Computed values

Crystal; Symmetry; System; lab value; Method; Remark; Result
Ga2Al2N3Sb; Cm; -; -; rSCAN; doubtful: it includes the strain energy of another functional's geometry; formation energy -0.44 eV per atom
hexagonal diamond (carbon); -; -; "a = 2.518, c = 4.178 Å (polycrystal, XRD); C (graphite, P63/mmc): density = 2267 kg/m³"; r²SCAN; -; "density 3.518 g/cm³; mean distance to the nearest neighbour 1.538 Å; lattice constant a 2.505 Å; lattice constant c 4.172 Å; mean distance from the C site to its 4 nearest neighbours 1.544 Å"
Sn1 Ti1; P6₃/mmc; keeping the TiGe lattice; -; PBEsol; -; lowest optical phonon at the zone centre (negative if imaginary) 160.3 cm⁻¹
Cd2 Mg3 O6 Zn1; Amm2; -; -; rVV10; -; hole mass (harmonic mean over directions) 2.156 m_e
InNbO₄ (indium niobate); C2/m; keeping the GaNbO₄ lattice; -; r²SCAN; -; "lowest optical phonon at the zone centre (negative if imaginary) -74.50 cm⁻¹; mean electronic relative permittivity 4.130; long-wavelength refractive index (mean over directions) 2.032"
Ca1 Cu2 In1; Fm3̄m; -; -; PET-OMAD-S (machine-learned potential); -; formation energy -0.13 eV per atom
CN; Pnnm; -0.5% uniaxial strain along [010]; -; MACE-MPA-0+D3(BJ) (machine-learned potential); -; lowest optical phonon at the zone centre (negative if imaginary) 283.8 cm⁻¹
Br1 Cs2 I3 Mg1; Immm; -; -; vdW-DF-C09; -; energy of mixing from Cs2MgBr4 and Cs2MgI4 in the I4/mmm structure -9.777 meV/atom
C15 NbCr₂; Fd3̄m; uniaxially strained by +1.6% along [001], zero transverse strain; -; PBEsol; -; lowest optical phonon at the zone centre (negative if imaginary) 186.7 cm⁻¹
CrB-type zirconium monosilicide; -; uniaxial [010] strain of -1.2%; unstrained ZrSi (Cmcm): volume = 17.49 Å³/atom (diffraction); HISS; -; volume 17.2 Å³ per atom
WRuIr2; P4/mmm; on the lattice of WRuNi2; -; MS2; -; calculated band gap 0.00 eV
Al1 Au1 Se2; I4̄2d; -; -; r2SCAN+D3(BJ)-ATM; -; electron effective mass 0.10 electron masses